In the lab, SnSe (Fm-3m) shows a volume of 27.27 Å³/atom (diffraction). We ran r2SCAN meta-GGA on rock-salt tin selenide (Fm3̄m, No. 225) and found that its cell volume per atom is 27.2 Å³ per atom. We ran DFT (PBE) on NbPtS₂Se₂ (P2/m, No. 10) (at the lattice parameters of VPtS₂Se₂) and found that its electronic density of states near the Fermi level (within about 0.2 eV) is 0.651 states/eV per atom. When Li₂GeWO₆ (R3̄, No. 148) ((101̄0) in-plane biaxial strain of +1.2%) is calculated with r2SCAN meta-GGA, the calculated lowest direct band-gap energy E_dir is 3.362 eV. We ran DFT (PBEsol) on AlGa₅N₆ (Cm, No. 8) and found that its effective mass of electrons is 0.20 m₀. When Co₇NiSi₈ (R3, No. 146) ((0001) in-plane biaxial strain of +1.5%) is calculated with DFT (PBEsol), the electronic density of states near the Fermi level (within about 0.4 eV) is 0.316 states/eV per atom, the E_strain is 6.376 meV/atom and the mean in-plane stress σ_∥ (positive = tensile) is 6.351 GPa. When Zr₆CAs₅ (C2/m, No. 12) is calculated with DFT (PBEsol), the ρ is 6.929 g/cc, the average nearest-neighbour interatomic distance is 2.484 angstrom, the a-axis lattice constant is 6.522 angstrom, the cell length b is 11.22 angstrom, the lattice parameter c is 6.481 angstrom and the conventional unit cell angle β is 109.3 °. When CTiO4 (F-43m) is calculated with MACE-MPA-0 (machine-learned potential), the Hill-averaged shear modulus G_H is 25.83 GPa, the E_VRH is 72.69 GPa, the second-order elastic constant C11 is 152.6 GPa, the second-order elastic constant C12 is 119.6 GPa, the second-order elastic constant C44 is 34.85 GPa and the ν_VRH is 0.407. When Cd₂GaTaP₄ (Pmm2, No. 25) is calculated with PET-OMat-S (machine-learned potential) (remark: without LO-TO splitting), the highest optical phonon frequency at Γ is 389 cm⁻¹.